DFT-r2SCAN gives Li3TaSe2Te2 (Cmm2) (+1.5% uniaxial strain along [010], other dimensions held) a lowest zone-center optical phonon frequency (negative if imaginary) of 40.88 cm^-1, a mean clamped-ion dielectric constant of 3.597 and a directionally averaged long-wavelength refractive index of 1.897. DFT-PBEsol predicts that BaMgHg2Al2 (P-3m1) (remark: without LO-TO splitting) has an ω_max(Γ) of 252 cm^-1. DFT-PBEsol gives SrScInO4 (Cmc21) (remark: doubtful) a harmonic average of the effective mass of holes over crystal directions of 2.270 m_0. DFT-PBEsol predicts that Sn₂Cd₂P₃Sb (C2, monoclinic) (+4.5% biaxial strain in the (010) plane) has an average volume per atom of 28.0 Å3/atom. PET-OMat-S (machine-learned potential) predicts that yttrium scandium indium nitride (Y₂Sc₃In₂N₇) (R3m, rhombohedral) has a heat of formation of -1.24 eV atom⁻¹. DFT-HSE06 gives Sr₂Rh₃Al intermetallic (R3̄m, rhombohedral) a calculated E_gap of 0.00 eV. PET-OMat-S (machine-learned potential) gives rock-salt ZrN (Fm-3m) (-2.4% uniaxial strain along [001]) a strain-induced change in total energy of 10.65 meV per atom and a longitudinal stress in uniaxial tension (+) or compression (−) of -12.25 GPa. r2SCAN+D3(BJ) gives BCl (P4₂/nmc, tetragonal) (at 2 GPa) an average volume per atom of 18.8 Å3/atom. Experiment gives BCl (P42/nmc) at ambient pressure a volume of 22.29 Å³/atom (diffraction).